[RPBE on rescaled PBEsol geometries] cubic Ta(320) slab in Im-3m, unreconstructed (110) vicinal (remark: not checked against measurements): vacuum work function = 4.19 eV [observed: Ta (bcc, Im-3m): work function 4.19 eV]
[r2SCAN+rVV10//rev-vdW-DF2] cubic NiAl(100) slab in Pm-3m, outer planes as cut: Ni/Al/Ni/Al at depths of 0.0/1.4/2.9/4.3 Å (remark: not checked against measurements): vacuum work function = 4.66 eV [observed: NiAl (CsCl structure (B2), Pm-3m): work function 4.81 eV ((110) face, photoemission low-energy cutoff)]
[r2SCAN+rVV10 on rescaled PBEsol geometries] CoSi2(221) slab, fluorite structure, unreconstructed, vicinal to (111), terraces terminated by a complete Si-Co-Si trilayer, third most stable edge termination in PBEsol at mid-range chemical potentials, lowest-coordinated atom 4-fold Co, Si deficit of 1 per period relative to bulk plus terraces (remark: not checked against measurements; run without spin, though a magnetic state lies lower): vacuum work function = 4.77 eV
[rev-vdW-DF2] NbAl3 in I4/mmm, (101) surface, outer planes as cut: Nb/Al/Al/Al at depths of 0.0/0.9/1.8/2.6 Å, axes: 3.8 × 3.8 × 8.6 Å (remark: not checked against measurements): vacuum work function = 3.54 eV
[r2SCAN+rVV10] pseudomorphic rhodium monolayer on ruthenium (0001) (remark: the added element's arrangement is assumed): vacuum work function = 5.10 eV
[RPBE on rescaled PBEsol geometries] cubic Cu(501) slab in Fm-3m, unreconstructed (100) vicinal (remark: not checked against measurements): vacuum work function = 4.21 eV [observed: Cu (Fm-3m): work function 4.7 eV (photoelectric)]
[rev-vdW-DF2] orthorhombic ZrSi2(130) slab in Cmcm, outer planes as cut: Si/Zr/Si/Si at depths of 0.0/0.2/0.3/1.2 Å, axes: 3.7 × 14.8 × 3.7 Å (remark: not checked against measurements): vacuum work function = 4.40 eV [observed: ZrSi2 (Cmcm): work function 3.95 eV]
[RPBE on rescaled PBEsol geometries] cubic Pb(223) slab in Fm-3m, unreconstructed (111) vicinal (remark: not checked against measurements): vacuum work function = 3.60 eV [observed: Pb (Fm-3m): work function 4.18 eV]
[RPBE//rev-vdW-DF2] hexagonal NbSi2(10-10) slab in P6_422, outer planes as cut: Si2/Nb/Si2/Si at depths of 0.0/0.7/1.3/2.0 Å (remark: not checked against measurements): vacuum work function = 4.52 eV [observed: NbSi2 (P6222): work function 4.2 eV]
[r²SCAN] cubic TiN(311) slab in Fm-3m, slab thickness 15.3 Å, surface cell 1×1, ions relaxed, plane spacing d = 0.64 Å at the cut, as-cut terminations N and Ti (remark: r2SCAN probably overstates the clean faces' magnetism): vacuum work function (on the side cut with N outermost) = 4.37 eV, vacuum work function (on the side cut with Ti outermost) = 3.53 eV
[RPBE//rev-vdW-DF2] orthorhombic NiSi(110) slab in Pnma, outer planes as cut: Si/Si/Ni2/Si at depths of 0.0/0.4/0.9/1.4 Å, axes: 5.2 × 3.4 × 5.6 Å (remark: not checked against measurements): vacuum work function = 4.48 eV [observed: NiSi (Pnma): work function 4.7 eV]
[RPBE//rev-vdW-DF2] TiSi in Pnma, (201) surface, outer planes as cut: Si/Si/TiSi/Ti at depths of 0.0/0.3/0.9/1.5 Å, axes: 6.5 × 3.6 × 5.0 Å (remark: not checked against measurements): vacuum work function = 4.40 eV